{"formula": "W4Mo", "sg": "Fmmm", "case": "(010) surface, 9.0 Å film", "xc": "PBE", "mean distance to the nearest neighbour [Å]": 2.689, "distance between the film's outermost nuclei [Å]": 6.614, "shortest distance between two atoms [Å]": 2.681}
{"formula": "antifluorite dimagnesium stannide", "sg": "No. 225", "case": "(111) slab, slab thickness = 7.9 Å", "xc": "LDA", "electron affinity [eV]": 3.3}
{"formula": "Y₃In₃AlGaN₈", "sg": "No. 8", "xc": "PET-OMAD-S (machine-learned potential)", "volume [Å³ per atom]": 12}
{"formula": "PdTaNbS₆", "sg": "No. 8", "case": "2D slab, 2-layer-thick film", "xc": "r2SCAN+rVV10", "work function [eV]": 5.6}
{"formula": "PtSeTe", "sg": "P3m1", "xc": "vdW-DF2", "computed band gap [eV]": 0.0}
{"formula": "Ga₂TeSe", "sg": "No. 8", "case": "neutral Te vacancy defect (site 1 of 3), 36 atoms per supercell", "measured": "GaTe0.5Se0.5 (alloy, monoclinic, C2/m): band gap 1.8 eV (nanostructure, photoluminescence)", "xc": "SCAN", "computed widest gap near the Fermi level [eV]": 0.767, "computed gap between filled and empty levels [eV]": 0.767}
{"formula": "Cd₅ZnSSe₅", "sg": "No. 6", "case": "Al incorporated on the Cd sublattice (site 1 of 5), 20% Al substitution", "xc": "PBE", "lattice constant a [Å]": 7.388, "lattice constant b [Å]": 4.279, "lattice constant c [Å]": 10.50, "mean distance from the doped site to its 4 nearest neighbours [Å]": 2.497, "change in volume per atom [%]": -1.324}
{"formula": "Cs₂PbSnIBr₅", "sg": "No. 47", "xc": "HSE03", "computed band gap [eV]": 1.1}
{"formula": "BaCd₂CTe", "sg": "No. 156", "case": "(112̄0) slab, slab thickness = 8.8 Å", "xc": "HSE06", "computed smallest direct gap [eV]": 1.200}
{"formula": "Cu₂AlGaSe₄", "sg": "No. 82", "case": "Sb incorporated on the Se sublattice, on 1 of 16 sublattice sites", "xc": "PET-OMat-S (machine-learned potential)", "substitution energy [eV]": 1.7}
{"formula": "Cd₂Zn₃S₃Te₂", "sg": "No. 160", "case": "(112̄0) slab, slab thickness = 6.3 Å", "xc": "PBE", "computed band gap [eV]": 1.7}
{"formula": "Cd₄SSe₂Te", "sg": "No. 156", "case": "neutral Cd vacancy defect (next to 3 S and 1 Se), 32 atoms per supercell", "xc": "HSEsol", "remark": "doubtful: the moment doesn't fit the electron count, so bands are partly filled on this k-mesh", "computed widest gap near the Fermi level [eV]": 1.219, "computed gap between filled and empty levels [eV]": 0.000, "net spin moment of the cell [μB]": 1, "largest spin moment on one atom [μB]": 0.170}
{"formula": "VPt3", "sg": "Pm-3m", "case": "(111) surface, 4.5 Å film", "xc": "LDA", "remark": "doubtful: it includes the strain energy of another functional's geometry", "surface energy [J/m²]": 2.1}
{"formula": "In₂AlN₃", "sg": "No. 44", "case": "(010) slab, slab thickness = 5.1 Å", "xc": "revTPSS", "ionization energy [eV]": 4.6}
{"formula": "InGa3O6", "sg": "R3", "xc": "SevenNet-l3i5+D3(BJ) (machine-learned potential)", "energy of mixing from In2O3 and Ga2O3 in the R-3c structure [meV/atom]": 21.59}
{"formula": "cubic diamond (carbon)", "measured": "band gap 5.5 eV (diamond)", "xc": "PBE", "computed band gap [eV]": 4.2}
{"formula": "Al₂NAs", "sg": "No. 156", "xc": "r2SCAN", "lattice constant a [Å]": 3.529, "lattice constant c [Å]": 5.902, "density [g/cm³]": 3.726, "mean distance to the nearest neighbour [Å]": 2.046, "mean distance from N to its 4 nearest neighbours [Å]": 2.039}
{"formula": "SiSeS", "sg": "No. 50", "xc": "PBE+D3(BJ)", "lattice constant a [Å]": 5.690, "lattice constant b [Å]": 9.523, "lattice constant c [Å]": 11.36}
{"formula": "Al2O3", "sg": "R-3", "case": "(11-20) surface, 9.6 Å film", "measured": "bulk Al2O3 (α (sapphire), R-3c): band gap 8.8 eV", "xc": "rSCAN", "computed smallest direct gap [eV]": 4.247}
{"formula": "LaTaO4", "sg": "P2/c", "xc": "PBE0@PBE", "computed smallest direct gap [eV]": 6.938}
{"formula": "tantalum(IV) selenide", "case": "2D slab", "xc": "PBE", "lattice constant a [Å]": 3.472, "height between the outermost atoms [Å]": 3.355}
{"formula": "CoAlO₃", "sg": "No. 148", "case": "Ga incorporated on the Al sublattice, on 1 of 8 sublattice sites", "xc": "PBEsol", "substitution energy [eV]": 2.9}
{"formula": "Y2Zr2O7", "sg": "Fd-3m", "case": "neutral Zr vacancy, 44-atom cell, from the pure elements", "xc": "PET-OMat-S (machine-learned potential)", "formation energy [eV]": 15.4}
{"formula": "LaYAl₂O₆", "sg": "No. 123", "xc": "PBEsol", "energy of mixing from LaAlO3 and YAlO3 in the Pm-3m structure [meV/atom]": 3.901}
{"formula": "rhombohedral germanium(II) telluride", "case": "neutral Ge self-interstitial, Te-rich chemical potentials, 32 atoms per supercell, biaxial ε∥ = -1.6% in (0001)", "xc": "PET-OMAD-S (machine-learned potential)", "formation energy [eV]": 2.0}
{"formula": "zincblende aluminum monophosphide", "case": "Cd incorporated on the Al sublattice, on 1 of 16 sublattice sites", "measured": "undoped AlP (F-43m): band gap 2.52 eV (0 K, indirect)", "xc": "PBE+D3(BJ)", "computed widest gap near the Fermi level [eV]": 1.576, "computed gap between filled and empty levels [eV]": 0.000}
{"formula": "CrB-type ZrNi", "case": "(001) slab, slab thickness = 8.0 Å", "xc": "PBE", "surface energy [J/m²]": 1.9}
{"formula": "BaSrZrTiO6", "sg": "F-43m", "xc": "r2SCAN", "remark": "doubtful", "hole mass (harmonic mean over directions) [m_e]": 1.217}
{"formula": "hafnium zirconate", "sg": "No. 113", "case": "(001) slab, slab thickness = 6.4 Å", "xc": "HSE06@PBE", "computed smallest direct gap [eV]": 5.927}
{"formula": "HgCd", "sg": "R-3m", "case": "(11-20) surface, 7.1 Å film", "xc": "PBEsol", "density of states within about 0.2 eV of the Fermi level [states/eV per atom]": 0.316}
{"formula": "KI", "sg": "Pm-3m", "case": "(110) surface, 9.2 Å film", "measured": "KI (Fm-3m): electron affinity 1.2 eV", "xc": "HSEsol", "electron affinity [eV]": 1.8}
{"formula": "m-zirconium(IV) oxide", "case": "(010) slab, slab thickness = 7.9 Å", "measured": "ZrO2 (monoclinic, P21/c): mean surface energy 1.9 J/m² (surface enthalpy, derived from experimental data)", "xc": "rigid-ion Morse (force field)", "surface energy [J/m²]": 3.8}